DFT results

Task: estimate the MACE-MPA-0 (machine-learned potential) result for Zr5MoCu2 [I4/mmm].
Answer: formation enthalpy -0.04 eV atom⁻¹

Task: estimate the HSE result for SrVAsO6 [P312].
Answer: calculated Eg 3.16 eV

Task: estimate the r²SCAN result for CrMoO3 [R-3c].
Answer: crystallographic density Dx 5.721 g/cc, mean nearest-neighbor separation 1.961 Å, a-axis lattice constant 5.291 Å, lattice constant c 14.08 Å and ⟨d⟩ from the Mo site to its 6 NNs 2.052 Å

Q: What does DFT-LDA give for CoFePtNi [P4mm]?
A: The calculated Eg is 0.00 eV.

Q: What does r²SCAN give for Pb3Zn2S2Te3 [Imm2] (on the lattice of Cd3Zn2S2Te3)?
A: The calculated Eg is 0.27 eV.

Q: What does evGW@r2SCAN give for Sr2LaNbO6 [C2/m]?
A: The calculated Eg is 5.43 eV.

Task: estimate the SevenNet-0 (machine-learned potential) result for Mg2Sc3GaO8 [R-3m].
Answer: polycrystalline shear modulus in the Voigt-Reuss-Hill approximation 65.06 GPa, VRH Young's modulus 169.5 GPa, elastic stiffness coefficient c11 239.8 GPa, elastic stiffness coefficient c12 101.1 GPa, elastic stiffness coefficient c13 89.40 GPa and elastic stiffness coefficient c33 247.9 GPa

Q: What does GGA-PBEsol give for ZrMnGe [P-62m]?
A: The magnetic moment per atom is 0.78 μB per atom.

Q: What does PET-OMat-S (machine-learned potential) give for LaY2ScP4 [Imma] (Imma atomic arrangement with 46% mixed pairs)?
A: The formation enthalpy is -1.54 eV atom⁻¹.

Task: estimate the GGA-PBEsol result for NbCo3Ti2 [P4/mmm] (remark: without LO-TO splitting).
Answer: highest optical phonon frequency at Γ 298 cm^-1

Task: estimate the SevenNet-l3i5 (machine-learned potential) result for Ti3Nb3Ge4 [Amm2] (+2% biaxial strain in the (001) plane).
Answer: volume per atom 17.1 A^3/atom

Task: estimate the r²SCAN result for Ti3Co4Rh [R-3m].
Answer: bulk modulus B 211 GPa

Task: estimate the SevenNet-l3i5 (machine-learned potential) result for SmIr3B [Pm-3m].
Answer: volume per atom 15.6 A^3/atom

Q: What does GGA-PBEsol give for MnSi6 [Cmcm] (on the lattice of MnAl6)?
A: The magnetic moment per atom is 0.19 μB per atom.

Q: What does SG4 give for LaAg2Cd2 [I4/mmm]?
A: The calculated Eg is 0.00 eV.

Q: What does GGA-PBEsol give for CsRb4CuSb2 [R-3m]?
A: The volume per atom is 39.3 A^3/atom.

Q: What does r²SCAN give for Sc2Ag2Cu2InGa [P-4m2] (remark: doubtful: the k-mesh, or the interpolation on it, may be too coarse)?
A: The a-axis lattice constant is 4.554 Å and the lattice constant c is 6.510 Å.

Task: estimate the DFT-LDA result for CsIH6 [R-3m].
Answer: formation enthalpy 0.46 eV atom⁻¹

Task: estimate the GGA-PBEsol result for Mo3Pt2 [P6_3/mmc].
Answer: average DOS within approximately ±0.2 eV of the Fermi level 1.294 states/eV per atom

Q: What does HSE give for AuAsTe [C2/c]?
A: The formation enthalpy is -0.08 eV atom⁻¹.

Task: estimate the DFT-LDA result for Hg2Cd5S7 [I-4m2].
Answer: lowest zone-center optical phonon frequency (negative if imaginary) 18.28 cm^-1

Task: estimate the HSE result for Mg2Zn3S4Se [Imm2].
Answer: calculated lowest direct band-gap energy E_dir 3.387 eV

Task: estimate the SevenNet-0 (machine-learned potential) result for Ag7Pt [C2/m].
Answer: volume per atom 17.7 A^3/atom

Task: estimate the HSEsol result for L12 Ni3Sn [Pm-3m] (uniaxial strain ε = +2.4% along [001]).
Answer: calculated Eg 0.00 eV
When unstrained Ni3Sn (P63/mmc) is measured, the band gap is 0 eV (a metal, no gap).

Task: estimate the RPA@r2SCAN result for CaCo2Sn2 [I4/mmm].
Answer: formation enthalpy -0.17 eV atom⁻¹

Q: What does optB88-vdW give for Xe [P6_3/mmc] (at 4 GPa)?
A: The volume per atom is 41.7 A^3/atom.

Task: estimate the PBEsol+SOC result for Sc2CrCu9 [P4/mmm].
Answer: average DOS within approximately ±0.4 eV of the Fermi level 0.657 states/eV per atom, maximum local spin moment 3.394 Bohr magnetons and magnitude of the largest atomic orbital magnetic moment 0.017 Bohr magnetons

Q: What does AK13 give for MgAsP [C222]?
A: The calculated lowest direct band-gap energy E_dir is 2.108 eV.

Task: estimate the HSE result for Mg2YAsO6 [R3].
Answer: formation enthalpy -2.54 eV atom⁻¹

Q: What does r²SCAN give for CuHg2AlTe4 [Pmn2_1] (uniaxial strain ε = -3% along [100])?
A: The a-axis lattice constant is 8.562 Å, the b-axis lattice constant is 7.814 Å, the lattice constant c is 7.363 Å, the crystallographic density Dx is 6.756 g/cc, the mean nearest-neighbor separation is 2.647 Å and the distance from aluminum to the closest atom in its first coordination shell is 2.631 Å.

Q: What does HSE give for Ba3NiO4 [R-3c] (-0.5% biaxial strain in the (0001) plane)?
A: The calculated Eg is 3.40 eV.

Task: estimate the r2SCAN+rVV10 result for MoO3 [Cmcm] (-1% uniaxial strain along [010]).
Answer: elastic strain energy 0.346 meV atom⁻¹ and uniaxial tensile stress (negative in compression) -0.431 GPa